DFT results

Within r2SCAN+rVV10, InAsO4 (indium orthoarsenate) (space group P21/c) is found to have a density of 6.58 g/cc and an E_coh per atom of 4.43 eV per atom.

Within DFT-r2SCAN, the (0001) facet of Hf2Se (dihafnium selenide) (space group P63/mmc) is found to have a surface formation energy of 1.26 J/m².

Within r2SCAN+rVV10, BaYInTe4 (space group Pnma) is found to have a density of 5.88 g/cc, an energy relative to competing phases of 49 meV per atom and an E_coh per atom of 4.10 eV per atom.

Within DFT-HSE06, Ag3RhCl6 (space group P21/c) is found to have a computed energy gap of 2.52 eV.

Ir3Si(103) surface (space group I4/mcm) was studied in DFT-r2SCAN, where its workfunction equals 5.03 eV.

Within DFT-PBE, BaScSi (space group P4/nmm) is found to have a cell volume per atom of 29.2 Å³ per atom.

Within r2SCAN+rVV10, Li4TiS4 (space group I-42m) is found to have a density of 1.87 g/cc, an energy relative to competing phases of 58 meV per atom and an E_coh per atom of 4.12 eV per atom.

Within r2SCAN+rVV10, orthorhombic caesium lead chloride (space group Pnma) is found to have a magnetic moment per atom of 0.00 μ_B/atom.

Re3B (space group C2/m) was studied in DFT-PBEsol, where its cell volume per atom equals 12.2 Å³ per atom. As measured, Re3B (Cmcm) has a volume of 12.21 Å³/atom (diffraction).

Within DFT-r2SCAN, GeVSe (space group P4/nmm) is found to have a density of 6.68 g/cc, an E_coh per atom of 4.10 eV per atom and a DOS(EF) of 0.161 per eV per atom.

InP grown in a hydrogen ambient (10^−4 bar, 600 °C, anion share 0.7) with Mg at a doping level of 10^18 cm⁻³ and given a post-growth anneal at 600 °C was studied in our DFT code (r2SCAN), where its log₁₀ of the free-hole density nh in cm⁻³ equals 17.92, its EA − EV equals 0.0331 eV, its log10(compensating charge concentration [cm^-3]) equals 14.13 and its supersaturation expressed as a chemical potential difference equals -0.238 eV.

Li2SnSe3 (space group Cc) was studied in r2SCAN+rVV10, where its cell volume per atom equals 25.2 Å³ per atom. Experimentally, it has a volume of 25.08 Å³/atom (173 K, diffraction).

Ca3Ir(310) surface (space group Pm-3m) was studied in DFT-PBE, where its surface formation energy equals 0.14 J/m².

Within DFT-r2SCAN, DyMgSi (space group Pnma) is found to have a heat of formation of -0.59 eV per atom.

Hf2N2Po (space group P-3m1) was studied in DFT-PBEsol, where its density equals 11.83 g/cc and its DOS(EF) equals 0.19 per eV per atom.

Within DFT-PBE, LaThTc3Os (space group P-3m1) is found to have a heat of formation of -0.08 eV per atom.

Pd2Pb2Ge (space group Cmc21) was studied in r2SCAN+rVV10, where its heat of formation equals -0.29 eV per atom.

Sb in Ag at 415 °C and −1.4 GPa was studied in PBEsol barriers and modes in the five-frequency model (remark: positive pressure is hydrostatic tension), where its log10 solute diff. coeff. (cm2/s) equals -14.24.

defect complex of a threefold-coordinated vacancy and an adjacent magnesium impurity in HfO2 at Δμ(O) = −3 eV was studied in VASP (PBEsol, Makov-Payne) (remark: Fermi level 2 eV below the conduction edge), where its E^f equals 2.07 eV.

a cubic (3C) SiC film 10 microns thick with a dopant density of 2 x 10^16 cm^-3 was studied in Quantum ESPRESSO (PBE), where its BV equals 216 V, its electron drift velocity at the breakdown field equals 1.42 10⁷ cm/s and its hole ionization threshold equals 2.62 eV.

Within DFT-r2SCAN, Pd4PtSnP (space group P4/mmm) is found to have a magnetic moment per atom of 0.00 μ_B/atom.

ordered GaSb0.25As0.75 (space group Pmc21) was studied in DFT-HSE06, where its computed direct band gap equals 1.09 eV. When GaSb0.25As0.75 (alloy, F-43m) is measured, the band gap is 1.08 eV (film, 300 K, photoemission).

Within effective-mass theory with HSE06 parameters and dopant level, arsenic-doped silicon (5.7×10¹⁴ cm⁻³) at a strain of +0.08% is found to have an Eb of 35.5 meV and a r_rms of 3.05 nm.

beta-brass (CuZn) (space group Pm-3m) was studied in DFT-r2SCAN, where its cell volume per atom equals 12.4 Å³ per atom. In the lab, it shows a volume of 12.77 Å³/atom (diffraction).

Within r2SCAN+rVV10, CaAuBi (space group P4/nmm) is found to have a magnetic moment per atom of 0.00 μ_B/atom.

SrSn2As2 (space group R-3m) was studied in r2SCAN+rVV10, where its cell volume per atom equals 27.5 Å³ per atom. As measured, it has a volume of 27.27 Å³/atom (diffraction).

The (0001) surface of SrZnSi (space group P63/mmc) was studied in RPBE, where its H adsorption energy (RPBE) equals -0.43 eV.

Ir3Au on Ru(0001) was studied in VASP (RPBE), where its minimum site-exchange energy with the second layer equals 0.10 eV, its vertical distance of OH above the scaling line equals 0.20 eV, its η(ORR) equals 0.885 V and its dissolution potential U_diss equals 1.21 V.

Within r2SCAN+rVV10, the (112) facet of Ta2Si (ditantalum silicide) (space group I4/mcm) is found to have a surface formation energy of 2.95 J/m².

LiAl3Ti2O9 (space group P3) was studied in DFT-r2SCAN, where its density equals 3.95 g/cc, its energy relative to competing phases equals 37 meV per atom and its E_coh per atom equals 6.35 eV per atom.

Within DFT-r2SCAN, La6Mg22Al (space group Fm-3m) is found to have a heat of formation of -0.10 eV per atom.

a 1% compressively strained H–Si2–H film with a sheet electron concentration of 1.5 × 10¹³ cm⁻² was studied in DFT-r2SCAN, where its Stark contribution to the band-gap shift equals -6 meV and its capacitive effective thickness equals 1.66 nm.